DFT results

With phonons at Γ and the response to a field (r²SCAN+rVV10), we obtain for Zn₂TeS (I-42d) (temperature: 600, bands: hse06, carriers: electrons, doping: 19) a static dielectric constant used in AMSET of 9.8 and an effective polar optical phonon energy of 34 meV.

With r²SCAN-L, we obtain for Ca₂Cu₃Ga₆ (P-62m) a magnetic moment per atom of 0.0 μB/atom.

With Boltzmann equation in PET-OMat, on a structure that the potential relaxed and DFT didn't, we obtain for Nd₂MnPdO₆ (P2₁/c) (temperature: 300) (remark: without scattering by spins) a κ_lat along the b axis at 300 K from the phonon Boltzmann equation with a machine-learned potential of 3.66 W/m·K and a κ_ph ∥ c (300 K, BTE, ML potential) of 3.82 W/m·K.

With r²SCAN+rVV10, we obtain for PrLuO₃ (Pnma) a bulk modulus of 162 GPa.

Calculations on a (213) slab of Cu₂MgSnTe₄ (I-4) with r²SCAN+rVV10 (remark: may be polar) yield a γ_surf of 0.5 J/m^2.

With LDA, we obtain for a (021) slab of MoCr₃ (Cmcm) (no spin) a γ_surf of 3.8 J/m^2.

Calculations on chalcopyrite AgInS2 (I-42d) with r²SCANh yield an optical permittivity ε_opt of 5.97, a minimum optical phonon frequency at q = 0 of 34 cm⁻¹ and a frequency of the highest optical mode at the Γ point (LO–TO splitting included) of 352 cm⁻¹.

With r²SCAN, we obtain for the (101) surface of Li2CoGa8 (P4/mmm) (no spin) an electron work function of 3.9 eV.

With r²SCAN+rVV10, we obtain for Ti₂SnO₆ (P4₂/mnm) a volumetric mass density of 5.26 g/cm³, an energy relative to competing phases of 35 meV per atom and a cohesive energy of the solid of 6.25 eV/atom.

Calculations on Ag₂BiO₃ (Pnn2) with r²SCAN yield a V/N of 15 Å^3/atom. In experiments on it, the volume is 15.10 Å³/atom (diffraction).

With r²SCAN+rVV10, we obtain for Ba₃Bi₂TeO₉ (P-3c1) a calculated band gap of 2.5 eV.

With r²SCAN+rVV10, we obtain for Fe5B2 (Cmmm) a volumetric mass density of 7.40 g/cm³, an energy relative to competing phases of 25 meV per atom, a cohesive energy of the solid of 5.51 eV/atom and a DOS at the Fermi level of 0.36 per eV per atom.

With Meep, on r²SCAN+D4, we obtain for Bi₂Te (P-3m1) an ER of the wire-grid polarizer (WGP) at 193 nm of 7.4 dB and a transmittance of the wire-grid polariser at a wavelength of 193 nm of 21 %.

With r²SCAN, we obtain for Lu₂O₂(O₂) (C2/m) a largest principal value of the r2SCAN BTE lattice thermal conductivity tensor at 300 K of 22.57 W/m·K and a r2SCAN isotope effect P = (κ_pure − κ_nat)/κ_nat on the lattice thermal conductivity at 300 K of 0.04 %.

Calculations on NaInCl₄ (P2/c) with HSE06 yield a calculated band gap of 4.5 eV.

With an independent-particle absorption spectrum (r²SCAN, shifted to HSE06's gap), we obtain for Ca₃Sn₂O₇ (Cmc2₁) a calculated absorption onset offset E_onset − E_g of 0.20 eV, a birefringence at a wavelength of 589 nm of 0.006 and an index of refraction at 589 nm of 1.91.

With r²SCAN+rVV10, we obtain for KNbS₂ (P6₃/mmc) a V/N of 20 Å^3/atom. In the lab, it shows a volume of 19.65 Å³/atom (diffraction).

With r²SCAN+rVV10, we obtain for Ge2SeS (P21/m) a ΔH_f of -0.2 eV/atom.

Calculations on a (110) slab of Hf₂O (Pnnm) with r²SCAN yield an electron work function of 3.5 eV.

Calculations on a (113) slab of TiMoB₂ (Amm2) with r²SCAN yield a γ_surf of 3.5 J/m^2.

Calculations on Sc3InS6 (R3) with AMSET without the carriers' screening of phonons (r²SCAN's bands fitted to HSE06's, with spin-orbit coupling) yield a p-type carrier mobility at 600 K computed with AMSET of 7 cm²/(V s), a maximum p-type power factor at 600 K from AMSET of 6.6 μW/(cm K²), an AMSET thermopower at 600 K for 10¹⁹ cm⁻³ hole doping of 405 μV/K, a ZT_max (p-type, T = 600 K, κ_ph assumed) of 0.28, a μ_h (AMSET, 600 K, second-best axis) of 6 cm²/(V s) and an intrinsic hole–polar-phonon scattering rate at 600 K of 220.8 per ps.

Calculations on a (110) slab of InP with r²SCAN+rVV10 yield an ionization potential (IP) of 5.4 eV. When the (110) surface of InP (F-43m) is measured, the ionisation energy is 5.68 eV (single crystal, (110) face, photoelectric threshold).

Calculations on a (001) slab of Na₈Cd (I4/mmm) with r²SCAN+rVV10 yield a γ_surf of 0.3 J/m^2.

Calculations on a (111) slab of Nb₃Al₂C (P4₁32) with r²SCAN yield a γ_surf of 2.5 J/m^2.